First-principles data

ordered CdSe0.2Te0.8 (I-4m2) by MACE-MPA-0 (machine-learned potential) => elastic stiffness constant C44 17.64 GPa, isotropic Poisson ratio (VRH) 0.343, isotropic aggregate V_P 3.041 km/s, aggregate shear-wave velocity V_S 1.488 km/s, θ_D from elastic constants 151.5 K
sodium metaniobate (P4mm) by RS-DDH => calculated band gap 3.41 eV [experiment: NaNbO3 (orthorhombic perovskite, Pbcm): band gap = 3.45 eV]
Ta4Mo3 (R3m) by RPA@r2SCAN => ΔH_f -0.10 eV/atom
Lu5BiS4 (Immm) by optB88-vdW (remark: doubtful: it includes the strain energy of another functional's geometry) => ΔH_f -1.73 eV/atom
Be2BO3H (R-3c), (0001)-plane biaxial strain: +3%, cell clamped out of plane by HSE => calculated band gap 7.52 eV
EuRh2 (Fd-3m), -2.4% biaxial strain in the (001) plane by r²SCAN => mean atomic volume 17.9 Å³/atom [experiment: unstrained EuRh2 (Fd-3m): volume = 17.73 Å³/atom (diffraction)]
LaCsSeTe (R3m) by PET-OMat-S (machine-learned potential) (remark: without LO-TO splitting) => highest Γ-point phonon frequency 145 cm-1
MgNbFeAl (F-43m) by N12 => bulk modulus B_0 141 GPa